Computed values

| Crystal | Space group | Case | measured | Functional | Computed band gap [eV] |
|---|---|---|---|---|---|
| Pt5AlSi | P4/mmm | - | - | MS-PBEl | 0.00 |
| gallium(II) sulfide | R-3m, No. 166 | - | GaS (3-layer polytype, R-3m): band gap 2.55 eV (film, room-temperature photoluminescence) | GW (G0W0@HSE06) | 2.77 |
| Bi$_2$MgO$_6$Zr | R-3, No. 148 | - | - | SCAN+rVV10 | 2.80 |
| Al$_4$AsIn$_2$PSb$_4$ | Cm, No. 8 | - | - | HISS+SOC | 0.44 |
| K$_2$Li$_2$Se$_4$Sn | C2/m, No. 12 | - | - | HSE06 | 1.16 |
| NdTeSe2O | P4/nmm | - | - | PBEsol | 0.00 |
| Pt2Ni3 | R-3m | - | - | optB88-vdW | 0.00 |
| Ge2Bi2Se5 | R3m | - | - | HSEsol | 0.22 |
| HfPtS$_6$Zr | P3m1, No. 156 | biaxial ε$_∥$ = +2.25%, (0001) plane | - | HSE06+D3(BJ) | 1.05 |
| Ga$_4$In$_3$Sb$_7$ | R3m, No. 160 | - | - | HSE06 | 0.18 |
| wurtzite gallium nitride | - | biaxial ε$_∥$ = +3%, (11-20) plane | unstrained GaN (wurtzite, P63mc): band gap 3.5 eV | LDA | 1.43 |
| AgAl5 | P-62m | - | - | PBEsol+D3(BJ) | 0.00 |